Compound	Symmetry	Method	Remark	Formation energy [eV/atom]	experiment
tin lead arsenide Sn4PbAs2	P1, No. 1	r2SCAN	doubtful: it includes the strain energy of another functional's geometry	0.00	-
ordered Ge0.8Si0.2C	R3m, No. 160	TPSS	doubtful: it includes the strain energy of another functional's geometry	0.79	-
thallium cadmium zinc fluoride Tl2CdZnF6	Fm-3m, No. 225	HSE06	-	-2.18	-
Zn-In-Sn compound Zn2InSn2	I4/mmm, No. 139	LDA	-	0.13	-
1T-PdS2	P-3m1	LDA	-	-0.41	PdS2 (Pbca): formation enthalpy -81 kJ/mol (298 K, thermochemical tables)
SrAu4Sb2	R-3m	HSE06	doubtful: it includes the strain energy of another functional's geometry	-0.37	-
Au4AgGa	Cmmm	GAM	-	-0.09	-
H2Zn2O3	P-3m1, No. 164	LDA	doubtful: it includes the strain energy of another functional's geometry	-1.41	-
potassium mercury tin sulfide K2HgSnS4	C2, No. 5	HSE06	doubtful: it relaxed to a cell whose proportions differ from the given one's by over 8%	-0.81	-
Mn-Fe compound MnFe	R-3m, No. 166	PET-OMat-S (machine-learned potential)	-	0.04	-
nickel lutetium sulfide NiLu2S4	Fd-3m, No. 227	PBEsol	not the ground state	-1.40	-
PtPd	Pmmn	HSE06	doubtful: it includes the strain energy of another functional's geometry	-0.03	-